Simulation summary

Crystal & Symmetry & Method & Result & measured \\
\hline
In2S3 & Cc & DFT (r2SCAN) & theoretical bandgap 2.09 eV & In2S3 (beta, tetragonal, I41/amd): band gap = 2.0 eV (single crystal, optical absorption) \\
ordered Sn₀.₂₅Ge₀.₇₅ & P-4m2, #115 & DFT (PBEsol) & lowest zone-center optical phonon frequency (negative if imaginary) 61.65 cm^-1 & - \\